First-principles data

| Compound | Space group | System | Functional | Volume [Å³ per atom] | measured |
|---|---|---|---|---|---|
| luberoite (Pt5Se4) | - | -3% equibiaxial strain in (001) | PET-OMat-S (machine-learned potential) | 18.6 | unstrained Pt5Se4 (P21/c): volume 18.35 Å³/atom (diffraction) |
| trigonal Zn3Se2Te | P-3m1, #164 | - | PET-OMat-S (machine-learned potential) | 21.0 | - |
| trigonal Sn2GeSe3 | P-3m1, #164 | - | DFT (LDA) | 23.9 | - |
| cubic ZrPbCa2O6 | Fm-3m, #225 | - | DFT (r2SCAN) | 14.3 | - |
| hexagonal RuMoN2 | P6_3/mmc, #194 | - | MACE-MPA-0 (machine-learned potential) | 9.9 | - |
| rhombohedral PbSiGe2 | R3m, #160 | +0.8% uniaxial deformation along [0001] | DFT (PBE) | 27.4 | - |
| SiS2 | C2 | - | PBE+D3 | 25.6 | SiS2 (I-42d): volume 21.34 Å³/atom (diffraction) |
| tetragonal Na2ClBr | P4/mmm, #123 | - | MACE-MPA-0 (machine-learned potential) | 23.6 | - |
| monoclinic ZrHfSi2O8 | P2, #3 | - | MACE-MPA-0+D3(BJ) (machine-learned potential) | 11.3 | - |
| β-tin Si | I4_1/amd, #141 | +2% equibiaxial strain in (001) | PET-OMAD-S (machine-learned potential) | 15.4 | unstrained Si (Fd-3m): volume 20.02 Å³/atom (298 K, diffraction) |
| filled skutterudite Ru4LaP12 | - | -0.8% equibiaxial strain in (111) | PET-OMAD-S (machine-learned potential) | 15.1 | - |
| orthorhombic PdPtSi2 | Pmn2_1, #31 | - | CHGNet 0.3.0 (machine-learned potential) | 15.3 | - |
| Ge5Sn7 | P3m1 | - | MACE-MPA-0 (machine-learned potential) | 30.2 | - |
| monoclinic ZnCdMgO3 | Cm, #8 | at p = 4 GPa | DFT (PBEsol) | 12.8 | - |
| orthorhombic Si2CSn | Pmm2, #25 | at p = 2.5 GPa | DFT (PBE) | 17.4 | - |
| rhombohedral TiZrGe2 | R-3m, #166 | - | DFT (PBE) | 19.0 | - |